1. ideal β-cristobalite GeO<sub>2</sub> [Fd-3m]: r2SCAN+D3(BJ) (remark: doubtful: it includes the strain energy of another functional's geometry) ΔH<sub>f</sub> -1.56 eV atom⁻¹; vs experimental value: GeO2 (phase not stated): formation enthalpy -580 kJ/mol (298 K)
2. monoclinic FeCoB<sub>2</sub> [P2<sub>1</sub>/m], (001)-plane biaxial strain: -0.8%: PBE volume 7.8 Å³/atom
3. monoclinic Al<sub>2</sub>GaP<sub>3</sub> [Cc]: PBEsol shortest P–X distance (X in the first shell) 2.358 angstrom, maximum distance from P to its first-shell neighbors 2.368 angstrom
4. cubic PtS<sub>2</sub> [Pa-3]: LDA (remark: doubtful: it includes the strain energy of another functional's geometry) energy relative to the 1T phase 211.6 meV/atom
5. ordered In<sub>0.75</sub>Ga<sub>0.25</sub>Te<sub>0.5</sub>Se<sub>0.5</sub>, isolated sheet, +2% in-plane uniaxial strain perpendicular to the shortest lattice vector, other dimensions fixed: PBEsol hole effective mass (harmonic mean over directions) 2.772 mₑ, total energy per atom referenced to zero strain 1.813 meV/atom, 2D uniaxial stress σ (positive in tension) 0.980 N/m
6. cubic K<sub>3</sub>InCl<sub>6</sub> [Fm-3m]: PBEsol (remark: doubtful) hole effective mass (harmonic mean over directions) 2.108 mₑ
7. tetragonal NiMnSb [I-4m2]: MACE-MPA-0 (machine-learned potential) (remark: not the ground state) volume 17.3 Å³/atom; vs experimental value: NiMnSb (F-43m): volume 17.29 Å³/atom (diffraction)
8. hexagonal NiBN<sub>2</sub> [P-6m2]: PET-OMat-S (machine-learned potential) (remark: doubtful: it includes the strain energy of another functional's geometry) ΔH<sub>f</sub> 0.28 eV atom⁻¹
9. rhombohedral TiSi<sub>4</sub>C<sub>5</sub> [R3m]: GFN1-xTB (tight binding) volume 11.3 Å³/atom
10. wurtzite GaAs [P63mc]: LDA (remark: doubtful: it includes the strain energy of another functional's geometry) energy difference ΔE with respect to the zincblende phase 12.50 meV/atom
11. RuCo2Ni2Si10 [R-3m]: SevenNet-l3i5 (machine-learned potential) (remark: without LO-TO splitting) highest optical phonon frequency at Γ 431 cm^-1
12. cubic TiMoSi [F-43m]: PBEsol volume 17.2 Å³/atom
13. Cu3TaAs2I2 [Cmm2]: PBEsol volume 24.1 Å³/atom
14. monoclinic CoNi<sub>3</sub>Ge<sub>2</sub>Si<sub>2</sub> [Pm], -1.5% uniaxial strain parallel to [010]: PBEsol volume 12.3 Å³/atom
15. Ag3CuIn4 [Pmm2], +0.75% biaxial strain in the (001) plane: r²SCAN volume 20.4 Å³/atom
16. monoclinic ordered Ga<sub>0.5</sub>In<sub>0.5</sub>N [Cm]: GFN1-xTB (tight binding) ΔE relative to the P3m1 configuration -9.242 meV/atom